Within PET-MAD-S 1.6 (machine-learned potential), 10H-zinc sulfide is found to have a V/N of 19.6 Å^3/atom. In the lab, it shows a volume of 19.76 Å³/atom (10-layer polytype, diffraction).